DFT results

With DFT (PBEsol), we obtain for B2AsP (P-4m2) (SL with (m, n) = (1, 1)) an onset of the high-absorption region (α ≥ 10/μm) of 3.411 eV, a spectral reflectance at 589 nm of 29.68 %, a RI at 589 nm of 3.393, an extinction coefficient at 589 nm of 0.029, a RI at 193 nm of 2.383 and an extinction coefficient at 193 nm of 3.649. Calculations on titanium zinc nitride (Ti2ZnN) (Cmcm) with DFT (PBEsol) yield a volume per atom of 12.3 Å³/atom. With HISS, we obtain for ZrTaSiGe3 (Pmm2) (SL with (m, n) = (1, 1)) a calculated energy gap of 0.00 eV. Calculations on a sheet of WSTe (two layers, parallel, S over Te) with DFT-LDA (remark: doubtful) yield an electron affinity χ of 3.28 eV. Calculations on CaAu3Ga (I4mm) with DFT (PBEsol) yield a calculated energy gap of 0.00 eV. With hybrid DFT (HSE06), we obtain for Pd2Al intermetallic (I4/mcm) a calculated energy gap of 0.00 eV. Calculations on TaTiNbMo3 intermetallic (P2/m) (SL with (m, n) = (1, 1)) with WC (remark: doubtful: it includes the strain energy of another functional's geometry) yield a heat of formation of -0.09 eV/atom. With PBEsol+D3(BJ), we obtain for 4H-SnS2 (P63mc) (remark: doubtful: it relaxed to a cell whose proportions differ from the given one's by over 8%) a volume per atom of 21.1 Å³/atom. With DFT (r2SCAN), we obtain for YScTi4Co2 intermetallic (P-1) (SL with (m, n) = (2, 2)) an average bond length from Y to its 2 closest atoms of 2.765 Å. Calculations on Hf2Zr2RuRh3 (Cm) (2 + 2 superlattice) with DFT (r2SCAN) yield a heat of formation of -0.86 eV/atom. With DFT (r2SCAN), we obtain for CoNiFeCu (Pmm2) (1 + 1 superlattice) (remark: doubtful: it includes the strain energy of another functional's geometry) a heat of formation of 0.06 eV/atom. Calculations on copper aluminum gallium oxide (Cu2AlGaO4) (P-3m1) (SL with (m, n) = (1, 1)) with DFT-LDA yield a calculated energy gap of 1.41 eV. Experiment gives CuAl0.5Ga0.5O2 (alloy, R-3m) a band gap of 2.84 eV (optical absorption). With PET-OMat-S (machine-learned potential), we obtain for Cu (P6/mmm) a volume per atom of 12.0 Å³/atom. Experimentally, Cu (Fm-3m) has a volume of 11.81 Å³/atom (diffraction). Calculations on Ti2Cu3 intermetallic (P4/nmm) with DFT (PBEsol) yield a calculated energy gap of 0.00 eV. Calculations on hafnium titanium aluminum nitride (HfTi2AlN) (Cmcm) with DFT (r2SCAN) yield a ρ of 7.098 g/cm3, a mean nearest-neighbour distance of 2.255 Å, an a-axis length of 3.127 Å, a cell parameter along the b axis of 10.78 Å, a c-axis lattice parameter of 8.753 Å and an average bond length from Ti to its 2 closest atoms of 2.092 Å. With DFT (PBEsol), we obtain for MoW (P4/nmm) (4 + 4 superlattice) a DOS near EF (about ±0.4 eV) of 0.585 states/eV per atom, a VRH Poisson's ratio of 0.305, a longitudinal wave speed cL in a polycrystal of 5.678 km s⁻¹, a transverse acoustic velocity vT in polycrystalline form of 3.006 km s⁻¹ and an elastic-constant Debye temperature TD of 401.2 K. With PET-OMat-S (machine-learned potential), we obtain for SnPbMg2Se2Te2 (P3m1) (SL with (m, n) = (1, 1)) an incompressibility of 27 GPa. With r²SCAN+D3(BJ), we obtain for niobium molybdenum sulfide (NbMoS4) (R3m) (SL with (m, n) = (1, 1)) a ρ of 4.758 g/cm3, a mean nearest-neighbour distance of 2.435 Å, an a-axis length of 3.253 Å, a c-axis lattice parameter of 36.22 Å, an average bond length from Mo to its 6 closest atoms of 2.419 Å and an average bond length from Nb to its 6 closest atoms of 2.453 Å. Calculations on FeCo2Ni2Pt intermetallic (Cm) (SL with (m, n) = (2, 2)) with EAM (force field) yield a Hill-averaged shear modulus GH of 58.30 GPa, a polycrystalline Young's modulus (Hill) of 157.9 GPa, a VRH Poisson's ratio of 0.354, a longitudinal wave speed cL in a polycrystal of 4.689 km s⁻¹, a transverse acoustic velocity vT in polycrystalline form of 2.227 km s⁻¹ and an elastic-constant Debye temperature TD of 331.0 K. With DFT (PBEsol), we obtain for CoNiGa2 (P4/mmm) (2 + 2 superlattice) a volume per atom of 11.7 Å³/atom. Calculations on a 2D sheet of nickel oxide (NiO2) (2L, parallel, top-layer O over bottom-layer Ni) with HISS yield a calculated smallest valence-to-conduction band gap at the same k-point of 3.683 eV. With PBEsol+DMFT, we obtain for NbVFe intermetallic (Pmmn) (SL with (m, n) = (2, 2)) a calculated energy gap of 0.00 eV. With LAK, we obtain for Co2V2Se3S3 (Pm) (SL with (m, n) = (1, 1)) (remark: doubtful: it includes the strain energy of another functional's geometry) a heat of formation of -0.59 eV/atom. Calculations on aluminum gallium nitride (AlGaN2) (P3m1) (SL with (m, n) = (3, 3)) with hybrid DFT (HSE06) yield a ρ of 4.768 g/cm3, a mean nearest-neighbour distance of 1.907 Å, an a-axis length of 3.143 Å, a c-axis lattice parameter of 15.23 Å, an average bond length from Ga to its 4 closest atoms of 1.935 Å and an average bond length from Al to its 4 closest atoms of 1.901 Å. With LDA (VWN), we obtain for NbNiPt intermetallic (Pmmm) (SL with (m, n) = (1, 1)) a DOS near EF (about ±0.4 eV) of 0.708 states/eV per atom. With MACE-MPA-0 (machine-learned potential), we obtain for lanthanum aluminum iron oxide (La2AlFeO6) (Fm-3m) (SL with (m, n) = (1, 1)) an incompressibility of 163 GPa. Calculations on LaAg2Pb2 intermetallic (I4/mmm) with DFT (PBEsol) yield a calculated energy gap of 0.00 eV. With r²SCAN+rVV10, we obtain for Hf4Cr2ZnCd intermetallic (Pmmm) (SL with (m, n) = (1, 1)) a volume per atom of 17.8 Å³/atom. Calculations on hafnium nickel silicide (HfNi2Si2) (I4/mmm) with LAK (remark: doubtful: it includes the strain energy of another functional's geometry) yield a heat of formation of -0.67 eV/atom. Calculations on PbFCl-type NdSeF with DFT (PBEsol) yield a volume per atom of 18.7 Å³/atom. With DFT (r2SCAN), we obtain for CsCl-type RhAl an a-axis length of 2.977 Å, a ρ of 8.172 g/cm3, a mean nearest-neighbour distance of 2.578 Å and an average bond length from Al to its 8 closest atoms of 2.578 Å. When it is measured, a = 2.986 Å (CsCl type) and the density is 8.1 g/cm³ (X-ray). Calculations on strontium vanadium oxide (Sr2VO3) (P-3m1) with hybrid DFT (HSE06) (remark: not the ground state) yield a heat of formation of -2.57 eV/atom.